First-principles data

We ran LDA on Ag2In2Bi in Cm (remark: doubtful: it relaxed to a cell whose proportions differ from the given one's by over 8%) and found that its cell volume per atom is 22 Å^3/atom. When Zr$_3$Fe$_4$Sb$_2$ in P$\bar{6}$2m is calculated with LAK, the computed bandgap energy is 0.0 eV. Experimentally, SnO2 (P42/mnm) has a band gap of 3.5 eV (n-type electrode). When tin dioxide in I4$_1$/amd (constrained to the TiO$_2$ lattice) is calculated with HSE03, the computed bandgap energy is 5.3 eV. We ran PBE on TmCoAs in P6$_3$/mmc and found that its cell volume per atom is 18 Å^3/atom. We ran PET-MAD-S 1.6+D3(BJ) (machine-learned potential) on aluminum thiophosphate in P$\bar{4}$2c ((001) in-plane biaxial strain of +2%) (remark: without LO-TO splitting) and found that its highest phonon wavenumber at q = 0 (without LO–TO splitting) is 583 cm⁻¹. When Al2AsSb in P-4m2 is calculated with revPBE, the incompressibility is 54 GPa. We ran LDA on La2CoSnO6 in Fm-3m and found that its DOS near E$_F$ (about ±0.2 eV) is 0.196 states/eV per atom, its spin polarization near the Fermi level is -1.79 % and its largest local spin magnetic moment μ$_{spin}$ is 0.105 μB. We ran SevenNet-0+D3(BJ) (machine-learned potential) on In4Se3S in P3m1 and found that its incompressibility is 34 GPa. When a sheet of ScAlO3 is calculated with PBEsol+SOC (remark: doubtful), the electron affinity (EA) is 5.7 eV. We ran PBEsol on Ag$_2$CuSn in P2$_1$/m and found that its DOS near E$_F$ (about ±0.2 eV) is 0.248 states/eV per atom. When YTiAl2O6 in I-42m is calculated with r2SCAN, the cell volume per atom is 10 Å^3/atom. When ordered GaP$_{0.8}$As$_{0.2}$ in I$\bar{4}$ is calculated with PBE+D3, the hole effective mass (harmonic mean over directions) is 0.173 mₑ. We ran HSE06@PBE on Ga3P2As in P3m1 (+3% shear strain between [11-20] and [0001]) and found that its computed bandgap energy is 1.9 eV. We ran PET-OMAD-S (machine-learned potential) on ordered Zr$_{0.5}$Hf$_{0.5}$O$_2$ in Cmmm and found that its cell volume per atom is 13 Å^3/atom. When CrMn$_2$GaN in P4/mmm is calculated with LDA, the cell volume per atom is 10 Å^3/atom. In experiments on V5O9 (P-1), a = 5.467, b = 7.007 Å (X-ray diffraction, on the paper's own axes). We ran PBEsol on Magnéli phase V$_5$O$_9$ ((001) in-plane biaxial strain of +2.4%) and found that its length of lattice vector a is 5.569 Å, its b lattice parameter is 7.143 Å, its lattice parameter c is 8.184 Å, its ρ is 4.693 g cm⁻³, its nearest-neighbor distance averaged over all atoms is 1.883 Å and its shortest V nearest-neighbour distance is 1.809 Å. We ran r2SCAN on InGa$_2$BN$_4$ in P3m1 (remark: doubtful: it includes the strain energy of another functional's geometry) and found that its formation enthalpy is -0.3 eV/atom. We ran TPSS on Al8As7Sb in Pm (+2.4% uniaxial strain along [010], other dimensions held) and found that its hole effective mass (harmonic mean over directions) is 0.312 mₑ. When ordered Cd$_{0.5}$Zn$_{0.5}$SnO$_3$ in R3 (+2.25% uniaxial deformation along [0001]) is calculated with PBE+D3(BJ), the hole effective mass (harmonic mean over directions) is 2.550 mₑ. When cubic perovskite magnesium titanate is calculated with SCAN (remark: doubtful), the hole effective mass (harmonic mean over directions) is 1.380 mₑ. When Cr12Mn11B6 in Fm-3m is calculated with PBE, the length of lattice vector a is 10.62 Å. When HgZn4S3Se2 in Cm (+2% biaxial strain in the (0001) plane) is calculated with WC, the strain energy per atom is 6.113 meV per atom and the avg. in-plane stress (+ = tension) is 2.144 GPa. When ordered InSe$_{0.5}$S$_{0.5}$ in R3m is calculated with r2SCAN+D3(BJ), the formation enthalpy is -0.7 eV/atom. When ScSn$_2$BiO$_6$ in Amm2 is calculated with SevenNet-0 (machine-learned potential), the lowest optical phonon frequency at Γ (imaginary shown as negative) is -99.95 cm⁻¹. Experimentally, unstrained LaTaO4 (Cmc21) has a volume of 13.61 Å³/atom (diffraction). We ran PET-OMAD-S+D3(BJ) (machine-learned potential) on lanthanum tantalate in Cmc2$_1$ ((001) in-plane biaxial strain of +1.2%) and found that its cell volume per atom is 14 Å^3/atom. When CoPdSi2 in P21 (+3% biaxial strain in the (100) plane) is calculated with PBEsol, the length of lattice vector a is 4.442 Å, the b lattice parameter is 4.750 Å, the lattice parameter c is 4.742 Å, the ρ is 7.354 g cm⁻³, the nearest-neighbor distance averaged over all atoms is 2.373 Å and the shortest Si nearest-neighbour distance is 2.340 Å. We ran MACE-MPA-0 (machine-learned potential) on TiNbRu$_2$ in P4/mmm and found that its cell volume per atom is 15 Å^3/atom. We ran PBE on TiNb$_5$C$_5$ in Cm and found that its ρ is 7.164 g cm⁻³, its nearest-neighbor distance averaged over all atoms is 2.133 Å, its length of lattice vector a is 5.474 Å, its b lattice parameter is 9.419 Å, its lattice parameter c is 5.466 Å and its conventional-cell β is 109.7 °. We ran WC on RuRhGa$_2$ in Fm$\bar{3}$m and found that its DOS near E$_F$ (about ±0.2 eV) is 0.284 states/eV per atom and its mean Fermi velocity ⟨v$_F$⟩ is 7.651 10⁵ m/s. When 6H-silicon carbide (P63mc before relaxation) is calculated with PET-MAD-S 1.6 (machine-learned potential), the energy relative to zinc blende is 3.00 meV per atom. We ran WC on KFeSSe in Cc (remark: not the ground state; doubtful: it includes the strain energy of another functional's geometry) and found that its formation enthalpy is -0.7 eV/atom. When NbW$_2$C$_3$ in P6$_3$/mmc is calculated with PW91, the computed bandgap energy is 0.0 eV.